DFT results

Hf2Zr2S7Se (space group P3m1), -1% uniaxial strain along [0001] / HSE12 / computed E_g: 1.43 eV
HfGeSi2O8 (space group Pm) / DD-r2SCANH / computed E_g: 4.77 eV
ordered PbSi0.25Ge0.75 (space group No. 25), in the unit cell of Sn4SiGe3 / r2SCAN meta-GGA / computed E_g: 0.00 eV
CdSn2ZnO4 (space group No. 44) / evGW0@r2SCAN / computed E_g: 1.98 eV
Ba2MnSe4 (space group No. 69), uniaxial strain ∥ [100]: -1% / HSE06 hybrid DFT (remark: not the ground state) / computed E_g: 0.00 eV
YGeNO2 (space group Imma) / HSE06 hybrid DFT / computed E_g: 2.88 eV
N (space group No. 2), uniaxial strain ∥ [010]: +1.5% / HSE06+D3(BJ) / computed E_g: 8.92 eV [experiment: N2 (Pa-3): optical gap 8.5 eV (film, 6 K, VUV absorption)]
Zn2HgTe3 (space group No. 1), uniaxial strain ∥ [001]: -2.4% / DFT (PBEsol) / computed E_g: 0.19 eV
Sc5Ir4Ga (space group No. 123) / DFT (PBEsol) / computed E_g: 0.00 eV
γ-Ba4Ta2O9 (space group No. 176) / LC-ωPBE / computed E_g: 10.98 eV
CuGeF4 (space group No. 15), pressure: 3 GPa / PBEsol+DMFT / computed E_g: 4.58 eV
C5FeO5 (space group C2/c) / MN12-SX / computed E_g: 4.79 eV
CoCu3Al4 (space group No. 123) / DFT-LDA / computed E_g: 0.00 eV
Ag2SbInTe4 (space group C2), on the lattice of Ag2SbGaTe4 / r2SCAN0 / computed E_g: 1.64 eV
HoSCl (space group No. 59), uniaxial strain ∥ [001]: -0.75% / HSE06+D3(BJ) (remark: doubtful) / computed E_g: 3.68 eV
HfPt2NiGe2 (space group No. 115) / MS1 / computed E_g: 0.00 eV
Ti6CdSn (space group No. 25) / HSE06 hybrid DFT / computed E_g: 0.00 eV
Ca2Ag8BiSb (space group P-4m2), +2.25% shear strain between [100] and [001] / HISS / computed E_g: 0.00 eV
C6H8B2Te4 (space group No. 2) / HSE06+D3 / computed E_g: 2.38 eV
beta-InSe, pressure: 0.5 GPa / HSE06+D3 / computed E_g: 1.25 eV [experiment: InSe (P63/mmc): band gap 1.34 eV (as the energy of the lowest free exciton, at 17 K, by optical absorption, on a single crystal)]
CuWS4 (space group P2/c) / HSE06 hybrid DFT / computed E_g: 0.00 eV
Lu2Ir5B4 (space group No. 69) / r2SCAN+SOC / computed E_g: 0.00 eV
Pd8Mn (space group I4/mmm), no spin / DFT (PBEsol) / computed E_g: 0.00 eV
Rb2Ga2PbSn (space group No. 99) / HSE06 hybrid DFT / computed E_g: 0.00 eV
TlSeS (space group No. 14) / r2SCAN+D3(BJ) / computed E_g: 0.90 eV
CrB2 (space group No. 65), moments aligned ↑↑↓↓ / MGGAC / computed E_g: 0.00 eV [experiment: CrB2 (P6/mmm): band gap 0 eV (a metal, no gap)]
CrV2MoN4 (space group P-3m1), P-3m1 order with 18% unlike pairs / PBEsol+DMFT / computed E_g: 0.00 eV
CrPtF6 (space group No. 2), ↑↓↑↓ spin stacking of (010) planes / HISS / computed E_g: 4.22 eV
CaLaRu4Ge4 (space group No. 123), in the unit cell of CaLaCo4Ge4 / HSE03 / computed E_g: 0.00 eV
NaBi2S3F (space group No. 11) / DFT (PBEsol) / computed E_g: 1.66 eV
SiSe2 (space group No. 227) / DFT (PBEsol) / computed E_g: 0.00 eV [experiment: SiSe2 (phase not stated): band gap 2.4 eV]
InGaAlSb3 (space group No. 8), uniaxial strain ∥ [001]: -1.5% / evGW0@r2SCAN (remark: doubtful: the k-mesh, or the interpolation on it, may be too coarse) / computed E_g: 1.18 eV